Calculated properties

When SnTa2CGe2 [I-4m2] is calculated with PBEsol, the average volume per atom is 21.3 Å^3/atom.
When orthorhombic SiO$_{2}$ [Fddd] (under uniaxial strain of +0.5% in the [100] direction) is calculated with SevenNet-l3i5 (machine-learned potential), the average volume per atom is 14.1 Å^3/atom. Experimentally, unstrained SiO2 (P3221) has a volume of 12.55 Å³/atom (diffraction).
We ran PBE on clinoenstatite-type MgGeO$_{3}$ (under uniaxial strain of +4.5% in the [001] direction) and found that its average volume per atom is 11.6 Å^3/atom. As measured, unstrained MgGeO3 (C2/c) has a volume of 10.88 Å³/atom (293 K, diffraction).
When monoclinic SnSi$_{4}$Ge$_{5}$ [Cm] (under uniaxial strain of -2% in the [001] direction) is calculated with GFN1-xTB (tight binding), the average volume per atom is 23.7 Å^3/atom.